First-principles data

At the r²SCAN level, Al2GaAs3 (space group #36) (on the lattice of GaAl2P3) shows a calculated bandgap energy of 1.8 eV. At the HSE06 level, Si3C (space group #12) shows a mean atomic volume of 15 Å3/atom. At the PBEsol level, Ga2BiSb (space group P-4m2) shows a mean atomic volume of 30 Å3/atom. Experiment gives CoFe2Ge (F-43m) a saturation moment per atom of 1.25 μB (polycrystal, 5 K, SQUID magnetometry at 5 T). According to BEEF-vdW, CoFe2Ge (space group #123) has a total magnetic moment per atom of 1.3 μB/atom.